First-principles data

We ran DFT-PBE on 6H-LiBa3Ru2O9 (remark: not the ground state) and found that its cell length a is 5.827 angstrom and its c is 14.33 angstrom. Measurements on it find a = 5.782, c = 14.149 Å (293 K, diffraction).
When Co2TiSnO6 (R3) is calculated with DFT-PBE, the highest spin magnetic moment among all atomic sites is 2.634 Bohr magnetons.
We ran DFT-PBEsol on a Si_Ga center in chalcopyrite CuGaS2 (1 in 8) and found that its cell length a is 5.312 angstrom, its c is 10.56 angstrom, its ⟨d_NN⟩ (dopant site, 4-fold coordination) is 2.286 angstrom and its per-atom volume change ΔV/V_0 is 0.198 %.
We ran PBEsol+D3(BJ) on a (001) slab of cuprostibite (Cu2Sb) (18.4 Å film) (remark: doubtful) and found that its electronic DOS in a window of about ±0.2 eV centered on the Fermi energy is 0.384 states/eV per atom.
We ran DFT-PBEsol on Ti2CN (R-3m) and found that its cell length a is 3.003 angstrom, its c is 14.75 angstrom, its theoretical density is 5.266 g/cm^3, its ⟨d_NN⟩ is 2.123 angstrom and its shortest interatomic distance is 2.121 angstrom.
When a (001)-oriented slab of Pd (about 10 Å thick, with Co for the outermost Pd) is calculated with DFT-PBEsol, the electronic DOS in a window of about ±0.2 eV centered on the Fermi energy is 1.310 states/eV per atom, the spin polarization near the Fermi level is -72.45 % and the highest spin magnetic moment among all atomic sites is 2.064 Bohr magnetons.
We ran DFT-PBE on a P_C center (site 1 of 3) in Ta4C3 (R3m) (1 in 12) and found that its cell length a is 3.170 angstrom, its c is 30.88 angstrom, its ⟨d_NN⟩ (dopant site, 6-fold coordination) is 2.372 angstrom and its per-atom volume change ΔV/V_0 is 2.889 %.
We ran optB88-vdW on a neutral V_W center in TaWS4 (P-6m2) (24-atom cell, from the pure elements) (remark: doubtful: it includes the strain energy of another functional's geometry) and found that its formation energy E_f is 5.9 eV.
We ran DFT-PBEsol on the CsNdTe2 (11-20) surface (R-3m) (4.6 Å film) (remark: not the ground state) and found that its electronic DOS in a window of about ±0.2 eV centered on the Fermi energy is 1.810 states/eV per atom, its spin polarization near the Fermi level is 99.98 % and its highest spin magnetic moment among all atomic sites is 2.999 Bohr magnetons.
When a (100) film of Mo2SiGe (about 10 Å thick, with V for the outermost Mo) is calculated with DFT-PBEsol, the work function φ is 4.3 eV.
We ran PET-OMat-S (machine-learned potential) on WTiO4 (P21/c) and found that its bulk elastic modulus is 207 GPa.
We ran DFT-PBE on the InN (110) surface (F-43m) (7.1 Å film) and found that its IP is 5.2 eV.